Simulation summary

GaInS3 in P6_3/mmc, no. 194 by hybrid DFT (HSE06) → calculated smallest direct gap 0.898 eV [measured: GaInS3 (P61): band gap = 2.73 eV (imaging spectroscopic ellipsometry)]
GeSi3 in P-4m2 by DFT-PBEsol → calculated smallest direct gap 0.521 eV
ordered In0.25Ga0.25Al0.5N in Pm, no. 6, [001], [010] shear strain component = +3% by HSE06@PBE → calculated smallest direct gap 2.717 eV
MgGe3O4 in P4mm, no. 99 by rev-vdW-DF2 → calculated smallest direct gap 1.544 eV
InS, sheet by DFT-PBEsol → calculated smallest direct gap 1.912 eV
B2NAs in P-4m2, +1% biaxial strain in the (110) plane by DFT (r2SCAN) (remark: doubtful: the gap is so narrow that the bands may be crossed or inverted) → calculated smallest direct gap 0.116 eV
Hf3Si3N8 in C2 by HSE06@PBE → calculated smallest direct gap 3.077 eV
InGaS2, sheet by HSE06@PBE → calculated smallest direct gap 3.076 eV
Cd4SSeTe2 in Pm, at 0.5 GPa by HSE06@PBE → calculated smallest direct gap 0.786 eV
α-Cs3Sb2Cl9 in P321, at 8 GPa by HSE06@PBE → calculated smallest direct gap 2.363 eV [measured: Cs3Sb2Cl9 (orthorhombic beta phase, Pnma) at ambient pressure: optical gap = 2.98 eV (UV-vis diffuse reflectance)]
Ti3Se2O4 in C2, -1.5% biaxial strain in the (001) plane by PBE0 → calculated smallest direct gap 3.098 eV
GaTe, atomically thin sheet by DFT (r2SCAN) → calculated smallest direct gap 1.768 eV
AlSb in F-43m, no. 216, (001) biaxial strain, ε = -2.4% by HSE06@PBE → calculated smallest direct gap 2.086 eV [measured: unstrained AlSb (zincblende, F-43m): smallest direct gap = 2.3 eV (0 K, at zone centre)]
ordered BaZr0.5Ti0.5O3 in P4/mmm, no. 123, initial symmetry P4/mmm by DFT (r2SCAN) → calculated smallest direct gap 2.784 eV
beta-MoSi2 by DFT (r2SCAN) → calculated smallest direct gap 0.658 eV
ordered W0.25Mo0.75S2 in P-6m2, no. 187 by DFT-PBE → calculated smallest direct gap 1.610 eV
NbLiO3 in P2_1/c, no. 14, +3% axial strain in the [010] direction by DFT-PBEsol → calculated smallest direct gap 3.360 eV [measured: unstrained NbLiO3 (R3c): smallest direct gap = 4.0 eV (single crystal, 298 K, direct transition)]
Sn3TiS4Se4 in C2/m, no. 12, uniaxial strain ∥ [001]: +2.4%, transverse dimensions constant by r2SCAN+rVV10 → calculated smallest direct gap 0.511 eV
Ca2ZrSnO6 in Fm-3m by WC → calculated smallest direct gap 3.681 eV
MgZnHf2O6 in R3 by DFT-PBE → calculated smallest direct gap 4.681 eV
Ga3PAs2 in P3m1, no. 156, (0001) biaxial strain, ε = -0.75% by HSE06@PBE → calculated smallest direct gap 1.365 eV
wurtzite ZnO by revPBE+D3(BJ) → calculated smallest direct gap 0.831 eV [measured: band gap = 3.2 eV (bulk)]
Cd4Mg3SeTe6 in Cm, no. 8, (001) biaxial strain, ε = -2% by HSE06@PBE → calculated smallest direct gap 2.003 eV
wurtzite MgO, (10-10) biaxial strain, ε = -2% by GW (G0W0@PBE) → calculated smallest direct gap 5.601 eV [measured: unstrained MgO (rock-salt, Fm-3m): band gap = 7.8 eV (approximate)]
BiBaO2Br in I4mm, no. 107, uniaxial strain ∥ [110]: +2%, transverse dimensions constant by GLLB-SC → calculated smallest direct gap 4.284 eV
K2S3 in Cmc2_1, no. 36, (001) biaxial strain, ε∥ = +3%, ε⊥ = 0 by HSE06@PBE → calculated smallest direct gap 2.399 eV
ScGaAl2N4 in Cm, +2.4% biaxial strain in the (010) plane by hybrid DFT (HSE06) → calculated smallest direct gap 4.089 eV
BaO in P4/nmm by hybrid DFT (HSE06) → calculated smallest direct gap 4.274 eV [measured: BaO (NaCl type, Fm-3m): smallest direct gap = 3.98 eV (single crystal, 2 K, direct gap at X point)]
calcite-type AlBO3 by HSE06@PBE → calculated smallest direct gap 8.015 eV
rutile TiO2, (100) biaxial strain, ε = +1.2% by LDA+U → calculated smallest direct gap 2.046 eV [measured: unstrained TiO2 (rutile, P42/mnm): smallest direct gap = 3.2 eV]
SnO2 in P-3m1, no. 164 by GW (G0W0@PBEsol) → calculated smallest direct gap 3.224 eV [measured: SnO2 (P42/mnm): band gap = 3.5 eV (approximate)]
ordered Mg0.5Zn0.5O in R-3m, no. 166, +1% axial strain in the [11-20] direction by DFT-PBEsol → calculated smallest direct gap 2.144 eV [measured: Mg0.5Zn0.5O (alloy, P63mc): band gap = 4.5 eV (film)]